Computed values

NiTa2Ge2 (C2/m) was studied in r2SCAN, where its E_form equals -0.33 eV atom⁻¹. Mo2ReS3Se3 (No. 156) was studied in r²SCAN+D3(BJ), where its D(E) averaged from about 0.2 eV below to about 0.2 eV above EF equals 0.442 states/eV per atom. Within LDA, Sc2H2FBr3 (P3m1) (remark: doubtful: it includes the strain energy of another functional's geometry) is found to have an E_form of -2.07 eV atom⁻¹. Within r2SCAN, MnCr3Co (I4mm) (remark: doubtful) is found to have a total magnetic moment per atom of 0.38 μB/atom. Within HSE06, Mo8Cr (I4/mmm) (-1% biaxial strain in the (001) plane) is found to have a D(E) averaged from about 0.2 eV below to about 0.2 eV above EF of 0.435 states/eV per atom. Within PBEsol, Au2Pd2Sn (No. 156) is found to have an E_form of -0.22 eV atom⁻¹. Ba2MnB2O6 (C2/m) (spins ferromagnetic) was studied in SCAN (remark: doubtful), where its harmonic average of the effective mass of holes over crystal directions equals 1.888 m0. Within MACE-MPA-0 (machine-learned potential), LaNaO6Zr2 (No. 123) is found to have a softest optical mode frequency at q = 0 (negative if unstable) of -97.21 cm^-1. Within r²SCAN+D3(BJ)+SOC, Te2Ti (No. 194) is found to have a D(E) averaged from about 0.2 eV below to about 0.2 eV above EF of 0.365 states/eV per atom and an energy relative to the 1T phase of 113.1 meV atom⁻¹. MgPb3S6Sn2 (No. 156) was studied in PBE0, where its calculated direct band gap equals 1.023 eV. Within PBEsol, defect chalcopyrite Ga2HgSe4 (+2% uniaxial strain along [001]) is found to have a volume per atom of 25.6 Å³/atom. Within optB88-vdW, Cu6MoO8 (Pm-3) (-1.2% uniaxial strain along [110]) is found to have a D(E) averaged from about 0.4 eV below to about 0.4 eV above EF of 0.729 states/eV per atom. CrO2Sr (No. 123) was studied in SCAN, where its total magnetic moment per atom equals 0.00 μB/atom. Cr3C2 (Cmcm) was studied in PBEsol, where its volume per atom equals 8.7 Å³/atom. Experimentally, Cr3C2 (Pnma) has a volume of 8.98 Å³/atom (diffraction). Within TASK, ordered AlP0.5As0.5 (No. 160) is found to have a calculated bandgap of 2.30 eV. AlCdZr2 (No. 123) was studied in PBEsol, where its calculated density equals 6.795 g/cm³, its mean nearest-neighbour distance equals 2.945 Å, its unit cell dimension a equals 2.997 Å, its cell length c equals 8.758 Å and its avg. NN distance at the Cd site (12 neighbors) equals 3.113 Å. Cl5MoORb2 (No. 107) was studied in MACE-MPA-0 (machine-learned potential) (remark: doubtful: it relaxed to a cell whose proportions differ from the given one's by over 8%; without LO-TO splitting), where its highest phonon wavenumber at q = 0 (without LO–TO splitting) equals 875 cm^-1. NbPt2SSe5 (P3m1) (at 2 GPa) was studied in MS1, where its D(E) averaged from about 0.2 eV below to about 0.2 eV above EF equals 0.286 states/eV per atom. Within LDA, Ag2F8Sb (No. 12) is found to have a D(E) averaged from about 0.4 eV below to about 0.4 eV above EF of 0.277 states/eV per atom. As3NaZn4 (No. 123) was studied in r2SCAN, where its E_form equals -0.30 eV atom⁻¹. CCoIr2Mg (No. 123) was studied in rev-vdW-DF2, where its total magnetic moment per atom equals 0.10 μB/atom. Al2DyIr (No. 63) was studied in r2SCAN (remark: not the ground state; doubtful: it includes the strain energy of another functional's geometry), where its E_form equals -0.92 eV atom⁻¹. Within r2SCAN, Ti8Co7Ir (I4/mmm) (at 16 GPa) is found to have a total magnetic moment per atom of 0.44 μB/atom. AsFeNb (No. 189) was studied in PBEsol (remark: not the ground state), where its total magnetic moment per atom equals 0.16 μB/atom.